| Compound | Symmetry | Functional | Result | experiment |
|---|---|---|---|---|
| C<sub>6</sub>H<sub>8</sub>O<sub>6</sub> | P2<sub>1</sub>, no. 4 | r²SCAN+rVV10 | elastic constant (C44) 19.9 GPa; elastic constant (C55) 14.0 GPa; elastic constant (C66) 10.7 GPa; elastic constant (C15) -1.3 GPa; elastic constant (C25) 0.0 GPa; elastic constant (C35) 2.7 GPa | - |
| Ca<sub>2</sub>HgOsO<sub>6</sub> | R3, no. 146 | r2SCAN meta-GGA | mean electron effective mass 4.20 electron masses | - |
| BaAl<sub>2</sub>GeS<sub>6</sub> | P1, no. 1 | r2SCAN meta-GGA | energy above hull 6 meV/atom; cohesive energy 4.41 eV/atom; density 3.22 g/cm³ | - |
| Sr<sub>2</sub>CaAu | Pnma, no. 62 | r2SCAN meta-GGA | formation energy -0.5 eV per atom | - |
| BaP8 | P-1 | r2SCAN meta-GGA | mean electron effective mass 0.70 electron masses | - |
| PdAu<sub>3</sub>In<sub>2</sub> | C2/m, no. 12 | r2SCAN meta-GGA | computed band gap 0.0 eV | - |
| TiAuZn | P-6m2, no. 187 | r2SCAN meta-GGA | states at Fermi level with spin-orbit coupling 0.57 per eV per atom | - |
| Li3CuNp2S6 | C2/m | r2SCAN meta-GGA | nearest neighbours (Li–S) 2.65 Å; nearest neighbours (Cu–S) 2.66 Å; nearest neighbours (Np–S) 2.69 Å | - |
| B20 RhGe | - | r2SCAN meta-GGA | plasma frequency 1.69 eV; rms Fermi velocity 3.45 ×10⁵ m/s; resistivity times mean free path 61.4 ×10⁻¹⁶ Ω m² | - |
| LaRuIn<sub>4</sub> | Pmma, no. 51 | r2SCAN meta-GGA | interband ε2 (0.5 eV) 20; interband ε2 (0.75 eV) 20; interband ε2 (1 eV) 23; interband ε2 (1.25 eV) 35; interband ε2 (1.5 eV) 32; interband ε2 (2 eV) 23 | - |
| Li<sub>16</sub>Nb<sub>2</sub>ON<sub>8</sub> | R-3, no. 148 | r2SCAN meta-GGA | bulk modulus 87 GPa | - |
| CaAcZn<sub>2</sub> | Fm-3m, no. 225 | r2SCAN meta-GGA | states at Fermi level with spin-orbit coupling 0.64 per eV per atom | - |
| Y<sub>2</sub>NiGa<sub>2</sub> | C2/m, no. 12 | r2SCAN meta-GGA | electrons per atom (filled shells, Y 4d) 2.0; band centre from the Fermi level (filled shells, Y 4d) -1.94 eV; electrons per atom (filled shells, Ni 3d) 8.8; band centre from the Fermi level (filled shells, Ni 3d) -1.78 eV; electrons per atom (filled shells, Ga 4s) 1.2; band centre from the Fermi level (filled shells, Ga 4s) -6.34 eV | - |
| Ba<sub>2</sub>OS | Pmn2<sub>1</sub>, no. 31 | r²SCAN+rVV10 | quadrupole coupling size (S) 1.65 MHz; highest NQR line (S) 0.933 MHz | - |
| RuRhPt | Pmmn, no. 59 | r2SCAN meta-GGA | colour CIELAB (L*) 91; colour CIELAB (a*) 0.00; colour CIELAB (b*) 2; colour CIELAB (C*) 2 | - |
| Ba<sub>2</sub>AgAs | Fm-3m, no. 225 | r²SCAN+rVV10 | electron density of states mass 0.83 m_e; effective density of conduction states at 300 K 1.9e+19 per cm³; distance to the next conduction band 0.66 eV; hole mass 0.30 m_e; hole density of states mass 1.4 m_e; effective density of valence states at 300 K 4.2e+19 per cm³ | - |
| CaZn<sub>2</sub>Sn<sub>2</sub> | P4/nmm, no. 129 | r2SCAN meta-GGA | mean Bader basin volume (Ca) 16.1 Å³; mean Bader basin volume (Zn) 19.4 Å³; mean Bader basin volume (Sn) 30.9 Å³ | - |
| Ba<sub>2</sub>Si | Pnma, no. 62 | r2SCAN meta-GGA | formation energy -0.4 eV per atom | formation enthalpy = -107 kJ/mol (powder, Knudsen effusion vapour pressures) |
| MgTc<sub>2</sub>O<sub>8</sub> | P-3m1, no. 164 | r²SCAN+rVV10 | electron density of states mass 11 m_e; effective density of conduction states at 300 K 8.7e+20 per cm³; distance to the next conduction band 0.00 eV; hole mass 5.5 m_e; hole density of states mass 18 m_e; effective density of valence states at 300 K 1.9e+21 per cm³ | - |
| Mn2CrTaO6 | R3 | r²SCAN+U shifted to the HSE06 gap | onset of direct absorption at 1 per μm 3.93 eV; computed onset above band gap 0.09 eV; onset of direct absorption at 10 per μm 4.28 eV; direct absorption at 589 nm 0.00 per μm; efficiency of an ideal solar cell 0.5 μm thick by direct absorption 0.1 % | - |
| MgRhAu<sub>2</sub> | P4/mmm, no. 123 | r2SCAN meta-GGA | interband ε2 (0.5 eV) 61; interband ε2 (0.75 eV) 42; interband ε2 (1 eV) 30; interband ε2 (1.25 eV) 22; interband ε2 (1.5 eV) 19; interband ε2 (2 eV) 20 | - |
| MoNi<sub>6</sub>Pt | Fmmm, no. 69 | r2SCAN meta-GGA | nearest neighbours (Ni–Ni) 2.44 Å; nearest neighbours (Mo–Ni) 2.51 Å; nearest neighbours (Ni–Pt) 2.56 Å | - |
| Rb<sub>3</sub>NaAu<sub>2</sub>Sb<sub>2</sub> | Pm, no. 6 | r²SCAN+rVV10 | electron mass (along b) 0.18 m_e; electron mass (at 19° from c) 0.61 m_e; electron mass (at 19° from the normal to the bc plane) 0.78 m_e | - |
| RuRh<sub>2</sub>Pt | I-4m2, no. 119 | r2SCAN meta-GGA | electrons per atom (filled shells, Ru 4d) 7.2; band centre from the Fermi level (filled shells, Ru 4d) -2.91 eV; electrons per atom (filled shells, Rh 4d) 8.2; band centre from the Fermi level (filled shells, Rh 4d) -3.09 eV; electrons per atom (filled shells, Pt 5d) 8.8; band centre from the Fermi level (filled shells, Pt 5d) -4.25 eV | - |